Computed values

DFT-PBEsol run on MoReNi4 (No. 12) finished: near-Fermi-level density of states (DOS, window half-width ≈ 0.2 eV) = 0.670 states/eV per atom
DFT-PBE run on Li2TaNbO6 (No. 146), neutral lithium vacancy (VLi) (site 2 of 2), 40-atom cell finished: calculated largest eigenvalue gap in the neighborhood of the Fermi level = 3.167 eV, calculated gap between the highest occupied and lowest unoccupied levels = 0.000 eV
DFT-PBE run on Fe3Co2, film with its surfaces parallel to the (0001) planes, about 8 Å thick ({111} on the underlying cubic axes), with Pd for the outermost Co finished: mean nearest-neighbour distance = 2.436 angstrom, thickness t measured between outermost atomic centres = 7.554 angstrom, substituent–host nearest-neighbor distance in the film = 2.504 angstrom
r2SCANh run on LaScNb2O8 (No. 82), neutral copper in an interstitial position (Cu_{i}), 24-atom cell finished: calculated largest eigenvalue gap in the neighborhood of the Fermi level = 1.860 eV, calculated gap between the highest occupied and lowest unoccupied levels = 1.169 eV, total spin magnetic moment of the cell = 1 μB, largest atomic spin magnetic moment = 0.584 μB
DFT-PBE run on PdAuSn8 (No. 21) finished: a-axis lattice constant = 6.594 angstrom, b-axis length = 11.73 angstrom, unit-cell edge length c = 6.634 angstrom, density = 8.110 g/cm^3, mean nearest-neighbour distance = 2.844 angstrom, minimum distance between any two atoms = 2.831 angstrom
DFT-PBE run on (11-20)-oriented ordered Cd0.5Zn0.5O surface (No. 156), 3.4 Å film finished: ionization energy = 5.87 eV
PW91 run on Mn3Ir, (0001) film, about 8 Å thick, with Mg for the outermost Mn finished: near-Fermi-level density of states (DOS, window half-width ≈ 0.2 eV) = 0.982 states/eV per atom
SCAN run on CdSiN2 (R3m), (11-20) surface, 9.5 Å film finished: ionization energy = 5.15 eV
DFT-PBE run on ScGa3C3 (No. 194), neutral gallium vacancy (VGa) (4-fold site), 56-atom cell, from the pure elements (remark: doubtful) finished: formation energy E_f = 2.93 eV
DFT-PBEsol run on MgCd2HgTe4 (Cm), Cu substituting for Cd (site 2 of 2), 12.5% Cu finished: a-axis lattice constant = 16.93 angstrom, b-axis length = 4.542 angstrom, unit-cell edge length c = 7.850 angstrom, average bond length at the dopant site (4 nearest neighbors) = 2.582 angstrom, ΔV/V (per-atom volumes) = -2.256 %
DFT-r2SCAN run on Li, (110) film, about 11 Å thick, with Sc for the outermost Li finished: E_vac − EF = 3.21 eV
DFT-r2SCAN run on Na6ZnSe2S2 (Cmc21) finished: density = 2.845 g/cm^3, mean nearest-neighbour distance = 2.626 angstrom, a-axis lattice constant = 9.085 angstrom, b-axis length = 15.58 angstrom, unit-cell edge length c = 7.017 angstrom, mean nearest-neighbor distance dNN(Se) = 2.494 angstrom
PET-OMat-S (machine-learned potential) run on sphalerite (ZnS), (110) surface, 15.1 Å film finished: specific surface energy = 0.42 J/m^2
DFT-PBEsol run on Ta3Se4S2, free-standing 2D crystal finished: near-Fermi-level density of states (DOS, window half-width ≈ 0.4 eV) = 0.456 states/eV per atom
SevenNet-0 (machine-learned potential) run on ordered Sc0.8Al0.2N (No. 166), carbon incorporated on the nitrogen sublattice (CN) (site 3 of 3), 1 in 20 finished: substitution energy = 3.56 eV
SevenNet-l3i5 (machine-learned potential) run on ordered Cu3Sn0.5Ge0.5 (No. 25), neutral tin vacancy (VSn), 32-atom cell, from the pure elements finished: formation energy E_f = 1.42 eV
PW91 run on Zr4S4TeSe3, free-standing 2D crystal finished: EA = 5.28 eV
DFT-r2SCAN run on TaNb5As6 (No. 187) finished: a-axis lattice constant = 3.423 angstrom, unit-cell edge length c = 20.75 angstrom
DFT (LDA) run on CsGaSe3 (P21/c) (remark: doubtful: it includes the strain energy of another functional's geometry) finished: ΔHf = -0.77 eV per atom
PBEsol+D3 run on GaAl2N3 (No. 164) finished: calculated bandgap energy = 2.88 eV [observed: GaAl2N3 (alloy, P63mc): band gap 4.87 eV (film, optical transmittance and reflectance)]
DFT-PBE run on (010)-oriented ordered AlAs0.75Sb0.25 surface (No. 8), 6.2 Å film finished: specific surface energy = 0.67 J/m^2
DFT-PBEsol run on rock-salt ZrN (No. 225) finished: ΔHf = -1.97 eV per atom [observed: formation enthalpy -365.3 kJ/mol (298 K, NIST-JANAF thermochemical tables)]
SevenNet-0 (machine-learned potential) run on (100)-oriented AgCuS surface (No. 63), 7.8 Å film finished: specific surface energy = 0.14 J/m^2
DFT (LDA) run on MnPtGa (P63/mmc), Ti substituting for Mn, 25% Ti finished: a-axis lattice constant = 4.280 angstrom, unit-cell edge length c = 5.262 angstrom, average bond length at the dopant site (14 nearest neighbors) = 2.790 angstrom, ΔV/V (per-atom volumes) = 1.374 %